Calculated properties

BaSrHfZrO6 in P2/m by RPBE (remark: doubtful) => hole effective mass (harmonic mean over directions) 1.410 m_e
CrEuC3 in Pmma by PBE+U => a-axis length 5.479 Å, unit-cell edge length b 4.893 Å, length of lattice vector c 5.635 Å
ordered Hf0.5Zr0.5O2 in Pmmn by r2SCAN => volume per atom 11.2 Å³ per atom
Zr3GeO8 in Cmmm by WC (remark: doubtful: it includes the strain energy of another functional's geometry) => ΔH_f -2.98 eV atom⁻¹
MgDy4Mn in F-43m by PBE => volume per atom 26.9 Å³ per atom
NiPtSi in Amm2 by PBEsol => DOS within ~0.2 eV of E_F 0.226 states/eV per atom
PbAl2SrO6 in P4/mmm by SevenNet-l3i5 (machine-learned potential) => elastic constant C44 64.86 GPa, Poisson's ratio from the Hill-averaged bulk and shear moduli 0.342, longitudinal sound speed in the polycrystalline material 5.994 km/s, transverse wave speed c_T in a polycrystalline solid 2.938 km/s, Debye characteristic temperature from elastic data 438.7 K
RuHfSn2O6 in I4/m by LDA => DOS within ~0.2 eV of E_F 0.452 states/eV per atom, degree of spin polarisation around E_F -33.21 %, max. atomic spin moment m_s 1.068 μB
VWTa2P4 in P3m1 by PBEsol => ΔH_f -0.86 eV atom⁻¹
GaSc6N7 in Immm, (100) biaxial strain, ε = -0.5% by PBEsol => a-axis length 3.150 Å, unit-cell edge length b 4.444 Å, length of lattice vector c 21.78 Å, density 4.766 g/cm3, nearest-neighbor distance averaged over all atoms 2.203 Å, shortest bond length from N to its first coordination sphere 2.171 Å
CoMnLa2O6 in R-3 by PET-OMat-S (machine-learned potential) => bulk elastic modulus 152 GPa
SrTiO3 (strontium titanium oxide) in Pm-3m, cell parameters taken from SrSnO3 by PBEsol => average electron effective mass 0.61 m_e [measured: SrTiO3 (Pm-3m): electron mass = 1.5 mₑ (a cyclotron mass, at a low temperature, by quantum oscillations, on electron-doped single crystals)]
Al2B2N3As in P-6m2 by rev-vdW-DF2 => hole effective mass (harmonic mean over directions) 0.160 m_e
PbSi5N8 in F-43m by PBEsol => density 5.836 g/cm3, nearest-neighbor distance averaged over all atoms 1.866 Å, a-axis length 8.058 Å, average Pb-site bond length (4 nearest neighbors) 2.026 Å
Sr2ZrTaO6 in P4/mmm by r2SCAN => ΔH_f -3.36 eV atom⁻¹
PdPTe in Cm by LDA => DOS within ~0.2 eV of E_F 0.425 states/eV per atom, average electron speed at the Fermi level 7.553 10⁵ m/s
Bi2ScFeO6 in R3 by PET-OMat-S (machine-learned potential) => volume per atom 13.5 Å³ per atom
Ga2CaSb2 in R-3m by PET-MAD-S 1.6 (machine-learned potential) => ΔH_f -0.56 eV atom⁻¹
TiWO5 in I4mm by PET-OMat-S+D3(BJ) (machine-learned potential) => volume per atom 17.8 Å³ per atom
zincblende zinc(II) sulfide in F-43m, +1% uniaxial strain parallel to [111] by LDA => energy difference ΔE with respect to the unstrained lattice 0.542 meV atom⁻¹
Sn8CuAu in C222 by PBE => ΔH_f -0.03 eV atom⁻¹
PbGeC2 in P-4m2, +2% uniaxial strain parallel to [110] by PBE+D3 => volume per atom 15.2 Å³ per atom
BiCl3 (bismuth(III) chloride), freestanding sheet by PBEsol+D3 => VBM depth below vacuum 7.62 eV
ReWSe4 in P21/m, pressurized to 6 GPa by PBE+D3(BJ) => DOS within ~0.4 eV of E_F 0.311 states/eV per atom
MnNi in Amm2 by optB88-vdW => net magnetization 0.00 Bohr magnetons per atom
Ga2AlLi3S3Se3 in Cm by rVV10 (remark: doubtful) => average electron effective mass 0.42 m_e
Cr2YRbO6 in P4/mmm, -3.6% uniaxial strain parallel to [100] by LDA => net magnetization 0.40 Bohr magnetons per atom
Ge2Sn2STe3 in Pmmm by PET-MAD-S 1.6 (machine-learned potential) => volume per atom 27.8 Å³ per atom
V2O5 (vanadia), freestanding sheet by HSE06 => CBM depth below vacuum 6.23 eV
NiPtCo2Ge8 in C2/m, (001) biaxial strain, ε = +1.6% by r2SCAN => volume per atom 15.8 Å³ per atom
Be3AlPBi2 in P-6m2, pressurized to 2 GPa by PBE => a-axis length 3.778 Å, length of lattice vector c 11.04 Å, density 6.121 g/cm3, nearest-neighbor distance averaged over all atoms 2.369 Å, shortest bond length from P to its first coordination sphere 2.088 Å, longest P bond length in the first coordination shell 2.181 Å
Heusler SnFeRu2, (001) biaxial strain, ε = -1.2% by PBEsol => volume per atom 14.4 Å³ per atom [measured: unstrained SnFeRu2 (Fm-3m): volume = 14.91 Å³/atom (diffraction)]